{"compound": "CdSn₃S₂Se₂", "space_group": "R-3m", "method": "DFT-LDA", "lattice parameter a [Å]": 4.047, "length of lattice vector c [Å]": 39.30, "crystallographic density Dx [g/cm³]": 6.172, "mean nearest-neighbour (NN) spacing [Å]": 2.831, "shortest Sn–neighbor distance in the first coordination shell [Å]": 2.847, "distance from Sn to its farthest first-shell neighbor [Å]": 2.925}
{"compound": "KNaAl2Te4", "space_group": "I422", "system": "+3% uniaxial strain along [001]", "method": "r²SCAN", "cell volume per atom [Å³/atom]": 32}
{"compound": "cobalt nickel silicide (CoNi₄Si₁₀)", "space_group": "Immm", "system": "+1% biaxial strain in the (010) plane", "method": "PET-OMat-S (machine-learned potential)", "cell volume per atom [Å³/atom]": 13}
{"compound": "indium gallium oxide (InGa₃O₆)", "space_group": "Cm", "method": "GGA-PBE", "calculated smallest direct gap [eV]": 1.391, "measured": "In0.5Ga1.5O3 (alloy, monoclinic beta-Ga2O3 type (dominant), C2/m): band gap 4.55 eV (film)"}
{"compound": "indium gallium carbide (InGa₃C₃)", "space_group": "P-6m2", "method": "GGA-PBEsol", "length of lattice vector c [Å]": 9.756, "crystallographic density Dx [g/cm³]": 6.133}
{"compound": "hexagonal-diamond Ge", "space_group": "P63/mmc", "system": "-1% biaxial strain in the (0001) plane", "method": "PBE+rVV10L", "remark": "without LO-TO splitting", "top zone-centre optical mode [cm^-1]": 288, "measured": "unstrained Ge (4-layer polytype, P63/mmc): highest zone-centre phonon 299 cm⁻¹ (powder, Raman)"}
{"compound": "cubic perovskite BaMoO₃", "space_group": "Pm-3m", "system": "at 2 GPa", "method": "GGA-PBEsol", "mean density of states in a window of roughly ±0.2 eV centred on EF [states/eV per atom]": 0.360}
{"compound": "Na₂LiClBr₂", "space_group": "P3m1", "method": "GGA-PBE", "ΔEf [eV/atom]": -1.7}
{"compound": "2H-lead iodide", "system": "+3% biaxial strain in the (0001) plane", "method": "rev-vdW-DF2", "frequency of the lowest Γ-point optical mode (negative values denote imaginary frequencies) [cm^-1]": 54.73}
{"compound": "Mg2GeSiN4", "space_group": "Pc", "system": "+1.6% uniaxial strain along [100]", "method": "GGA-PBEsol", "cell volume per atom [Å³/atom]": 11}
{"compound": "B31 nickel monosilicide", "system": "+1.6% biaxial strain in the (001) plane", "method": "GGA-PBEsol", "distance from Si to its farthest first-shell neighbor [Å]": 2.711, "out-of-plane strain ε⊥ for the (001) orientation [%]": -1.733}
{"compound": "tungsten palladium silicide (W₃Pd₂Si₄)", "space_group": "C2/m", "method": "GGA-PBE", "mean density of states in a window of roughly ±0.2 eV centred on EF [states/eV per atom]": 0.583}
{"compound": "hexagonal yttrium manganite", "space_group": "P6₃cm", "method": "PBE+U", "maximum local spin moment [μ_B]": 3.930, "measured": "ordered moment 3 μB (hexagonal P6_3cm, for Mn, approximate value, below Neel temperature, neutron diffraction)"}
{"compound": "cadmium manganese sulfide (CdMnS₂)", "space_group": "Cm", "method": "PET-OMat-S (machine-learned potential)", "frequency of the lowest Γ-point optical mode (negative values denote imaginary frequencies) [cm^-1]": 41.23}
{"compound": "TiSi₃O₈", "space_group": "P3", "system": "on the lattice of GeSi3O8", "method": "DFT-LDA", "calculated smallest direct gap [eV]": 4.492}
{"compound": "SnGeBi4Se8", "system": "sheet, +2% biaxial strain in its plane", "method": "PET-OMat-S+D3(BJ) (machine-learned potential)", "strain energy [meV per atom]": 3.699, "average in-plane stress σ2D (+ tensile, − compressive) [N/m]": 1.419}